Computed values

According to HSEsol, HfO6Zr2 (space group No. 164) has a theoretical smallest direct gap of 5.194 eV.
According to HSE06@PBE, ordered Sn0.5Ge0.5O2 (space group No. 14) (+1% biaxial strain parallel to (001), zero out-of-plane strain) has a theoretical smallest direct gap of 2.227 eV.
According to DFT-PBE, Mg2CdZnSe4 (space group P4mm) (remark: doubtful: the gap is so narrow that the bands may be crossed or inverted) has a theoretical smallest direct gap of 0.604 eV.
According to DFT-HSE06, a freestanding sheet of GaS has a theoretical smallest direct gap of 3.226 eV.
At the PBE+U level, Mg3Zn2O5 (space group R-3m) (at 4 GPa) shows a theoretical smallest direct gap of 3.017 eV.
According to DFT-PBEsol, C2SiTi (space group No. 186) (biaxially strained by -1% in the (0001) plane) has a theoretical smallest direct gap of 0.902 eV.
At the DFT-HSE06 level, CuCl (space group P4/nmm) shows a theoretical smallest direct gap of 2.184 eV. In the lab, CuCl (F-43m) shows a band gap of 3.4 eV.
According to revPBE, GeO6Zr2 (space group No. 71) (using the HfZr2O6 cell parameters) has a theoretical smallest direct gap of 1.021 eV.
At the LAK level, α-Bi2Mg3 (space group No. 164) (remark: doubtful: the gap is so narrow that the bands may be crossed or inverted) shows a theoretical smallest direct gap of 0.140 eV.
According to HSE03, ZnCr2O4 (space group Fd-3m) (spins alternating (001) planes) has a theoretical smallest direct gap of 4.048 eV and a largest spin moment on one atom of 2.439 μB.
At the PBE0 level, Ge2S5SbSc (space group No. 156) shows a theoretical smallest direct gap of 1.819 eV.
At the PBE0@PBE level, HgZn3S4 (space group P3m1) (+2% biaxial strain in the (10-10) plane) shows a theoretical smallest direct gap of 2.446 eV.
At the DFT-HSE06 level, Br4CuGa (space group No. 10) shows a theoretical smallest direct gap of 1.669 eV.
At the rSCAN level, ordered Ga0.5Al0.5Sb (space group No. 156) (biaxially strained by -1.5% in the (11-20) plane) shows a theoretical smallest direct gap of 0.298 eV.
At the PBE0@PBE level, ordered Ga0.2Al0.8Sb (space group No. 8) (biaxially strained by +2.4% in the (100) plane) shows a theoretical smallest direct gap of 1.630 eV. Experiment gives Ga0.2Al0.8Sb (alloy, F-43m) a band gap of 1.49 eV (300 K, cast ingot, p-type 8.6e17 to 2.8e18 cm-3, optical).
At the DFT-r2SCAN level, S4Se4Sn3Ti (space group No. 12) (+3% biaxial strain parallel to (010), zero out-of-plane strain) (remark: doubtful: the gap is so narrow that the bands may be crossed or inverted) shows a theoretical smallest direct gap of 0.220 eV.